Computed values

When CaPd6Bi (No. 65) is calculated with GGA-PBEsol, the volume is 16.6 Å³/atom.
When B19 VPt is calculated with r²SCAN+rVV10, the density of states within about 0.2 eV of the Fermi level is 0.965 states/eV per atom and the mean Fermi velocity is 3.255 10⁵ m/s.
When SrFeBi2O6 (No. 146) is calculated with HSE, the largest spin moment on one atom is 4.179 μB.
When Mn2B (No. 140) is calculated with WC, the density of states within about 0.2 eV of the Fermi level is 0.811 states/eV per atom.
We ran GLLB-SC on MgPb4SSe4 (I4/m) (+1% biaxial strain in the (001) plane) and found that its mean electron mass is 0.24 m_e.
When Al5P2As2Sb (R3m) is calculated with GGA-PBEsol, the volume is 23.1 Å³/atom.
When MgGaF5 (No. 2) is calculated with PET-MAD-S 1.6 (machine-learned potential), the lowest optical phonon at the zone centre (negative if imaginary) is -145.9 cm⁻¹.
We ran PBEsol+D3 on C2H4Bi4 (No. 9) and found that its mean electron mass is 0.53 m_e.
When C18H10F3NO6S4 (No. 2) (at 1 GPa) is calculated with HSE06+D3(BJ) (remark: doubtful: the cell isn't fully relaxed), the volume is 10.9 Å³/atom. Experimentally, C18H10F3NO6S4 (P-1) at ambient pressure has a volume of 11.74 Å³/atom (300 K, diffraction).
We ran r²SCAN on TiPd2Ag4 (No. 12) and found that its volume is 16.3 Å³/atom.
We ran HSE on RbKCdTe (No. 216) and found that its mean electron mass is 0.35 m_e.
We ran mBJ on CaSn2O5 (No. 15) and found that its computed band gap is 3.38 eV.
We ran GGA-PBEsol on YLuTi2O6 (No. 164) and found that its net moment is 0.04 μB/atom.
When scheelite HfGeO4 ([110], [001] shear strain component = +6.75%) is calculated with HSE (remark: doubtful: two programs disagree under PBEsol), the mean distance to the nearest neighbour is 1.822 Å, the shortest distance from O to its first shell of neighbours is 1.764 Å and the longest distance from O to its first shell of neighbours is 1.769 Å.
We ran PET-OMat-S (machine-learned potential) on Pt6PbAl (No. 123) (remark: without LO-TO splitting) and found that its top optical phonon is 238 cm-1.
We ran MACE-MPA-0 (machine-learned potential) on HfAuZn4 (No. 191) (-2.4% [0001] uniaxial strain) and found that its volume is 16.0 Å³/atom.
When ordered LiSn0.5Ge0.5S2 (No. 8) is calculated with GGA-PBEsol (remark: doubtful), the hole mass (harmonic mean over directions) is 0.784 m_e.
We ran r²SCAN on Cs2UO4 (Cmmm) and found that its volume is 27.0 Å³/atom.
We ran DFT-LDA on α-SnSe (No. 62) (remark: doubtful) and found that its mean electron mass is 0.11 m_e.
We ran TPSSh on MgPb3S4 (No. 12) and found that its computed smallest direct gap is 1.814 eV.
When V3Fe2Pt (No. 156) is calculated with GGA-PBEsol, the volume is 12.6 Å³/atom.
We ran DFT-LDA on Re4Fe2PdNi3 (No. 99) (remark: doubtful: it includes the strain energy of another functional's geometry) and found that its energy of formation is 0.15 eV/atom.
When Ag3Ge (No. 194) is calculated with PET-OMat-S (machine-learned potential) (remark: without LO-TO splitting), the top optical phonon is 142 cm-1.
We ran r²SCAN on CsRbSn2O3 (No. 166) and found that its energy of formation is -1.59 eV/atom.